Computed values

LaFe₃B₄O₁₂ (R32); HISS (remark: not the ground state); calculated max. energy gap near E_F: 4.611 eV; calculated energy gap between occupied and unoccupied states: 4.611 eV; maximum spin magnetic moment on a single atom: 4.266 μ_B
CoI3 (C2/m), neutral I vacancy (site 1 of 2), 32-atom cell; DD-r2SCANH (remark: doubtful: the run may have ended in a false, metastable or unconverged electronic or spin state); calculated max. energy gap near E_F: 1.122 eV; calculated energy gap between occupied and unoccupied states: 1.122 eV; maximum spin magnetic moment on a single atom: 1.676 μ_B
WMo3Se6Te2 (Imm2), neutral Se vacancy (site 2 of 3), 24-atom cell; r2SCANh; calculated max. energy gap near E_F: 0.620 eV; calculated energy gap between occupied and unoccupied states: 0.620 eV
Ag₂CdSiS₄ (Pmn2₁), selenium replacing sulfur (Se_{S}) (site 1 of 3), 1 out of 16; DFT-HSE06; calculated max. energy gap near E_F: 2.120 eV; calculated energy gap between occupied and unoccupied states: 2.120 eV; vs lab value: undoped Ag2CdSiS4 (Pmn21): band gap 2.56 eV (powder, diffuse reflectance)